First-principles data

When Y2TeS [P63/mmc] is calculated with r²SCAN, the mean atomic volume is 24.9 Å³/atom.

We ran HSE06 on tetragonal AgCdCsS₂ [I4̄m2, #119] and found that its mean atomic volume is 27.2 Å³/atom.

We ran PBEsol on Ni3Sn4 [C2/m] (-3.6% uniaxial strain along [100]) and found that its mean atomic volume is 17.2 Å³/atom. Experimentally, unstrained Ni3Sn4 (C2/m) has a volume of 17.86 Å³/atom (diffraction).

When trigonal Hf₂S₃Se₃Sn [P3m1, #156] is calculated with r²SCAN+rVV10, the mean atomic volume is 23.9 Å³/atom.

We ran HSE12s on orthorhombic AuCuMg₃Y₂ [Amm2, #38] and found that its mean atomic volume is 23.5 Å³/atom.

We ran HSE06 on Pb4CGe3 [P3m1] and found that its mean atomic volume is 27.7 Å³/atom.

We ran PET-OMat-S (machine-learned potential) on orthorhombic CdHgS₂ [Pna2₁, #33] (+1.5% biaxial strain in the (001) plane) and found that its mean atomic volume is 27.1 Å³/atom.

When hexagonal Ni₃Ti [P6₃/mmc, #194] is calculated with PBEsol, the mean atomic volume is 11.3 Å³/atom.

When trigonal In₄Se₇Sn [P3̄m1, #164] is calculated with rev-vdW-DF2, the mean atomic volume is 25.8 Å³/atom.

When tetragonal Ga₂In₂La₂O [I4/mmm, #139] is calculated with HSE06, the mean atomic volume is 24.6 Å³/atom.

When trigonal Ni₄PtRh₅ [P3m1, #156] is calculated with HSE06 (remark: doubtful), the mean atomic volume is 13.2 Å³/atom.

We ran PBEsol on orthorhombic AsAu₂Cs₄P [Amm2, #38] (-1.6% uniaxial strain along [100]) and found that its mean atomic volume is 34.2 Å³/atom.

We ran Stillinger-Weber (force field) on greenockite (CdS) (started as wurtzite) and found that its mean atomic volume is 24.8 Å³/atom. As measured, it has a volume of 25.12 Å³/atom (diffraction).

We ran BLYP on rhombohedral Cl₆FeTl [R3̄, #148] (spins parallel) and found that its mean atomic volume is 27.7 Å³/atom.

When tetragonal BiCa₂Pb₂SbSe [I4mm, #107] is calculated with PET-MAD-S 1.6 (machine-learned potential), the mean atomic volume is 33.9 Å³/atom.

When tetragonal O₈Ta₂TiY [I4̄, #82] is calculated with r²SCAN, the mean atomic volume is 11.4 Å³/atom.

We ran rev-vdW-DF2 on trigonal NbSSe₇W₃ [P3m1, #156] (at 3 GPa) and found that its mean atomic volume is 19.5 Å³/atom.

When triclinic C₁₄H₁₂Cl₆Si₂ [P1̄, #2] (+0.5% biaxial strain in the (001) plane) is calculated with r²SCAN+D3(BJ), the mean atomic volume is 13.2 Å³/atom. In the lab, unstrained C14H12Cl6Si2 (P-1) shows a volume of 13.78 Å³/atom (293 K, diffraction).

We ran PBEsol on tetragonal AgNi₂Sc₃ [P4/mmm, #123] (+1.2% biaxial strain in the (100) plane) and found that its mean atomic volume is 16.8 Å³/atom.

We ran r²SCAN on trigonal AlGa₃N₄ [P3m1, #156] (-0.8% uniaxial strain along [0001]) and found that its mean atomic volume is 11.1 Å³/atom.

We ran PET-OMAD-S (machine-learned potential) on monoclinic Al₂Cd₂F₂GeO₈Si [C2, #5] (-0.8% uniaxial strain along [010]) and found that its mean atomic volume is 10.9 Å³/atom.

When tetragonal Al₄Au₃GeLa₂ [P4̄m2, #115] (-1% uniaxial strain along [100]) is calculated with HSE06, the mean atomic volume is 20.6 Å³/atom.

When hexagonal B₄HfZr [P6/mmm, #191] (-2% biaxial strain in the (10-10) plane) is calculated with LDA, the mean atomic volume is 9.4 Å³/atom.

We ran PBEsol on orthorhombic CoGa₂Zr [Cmcm, #63] and found that its mean atomic volume is 14.9 Å³/atom.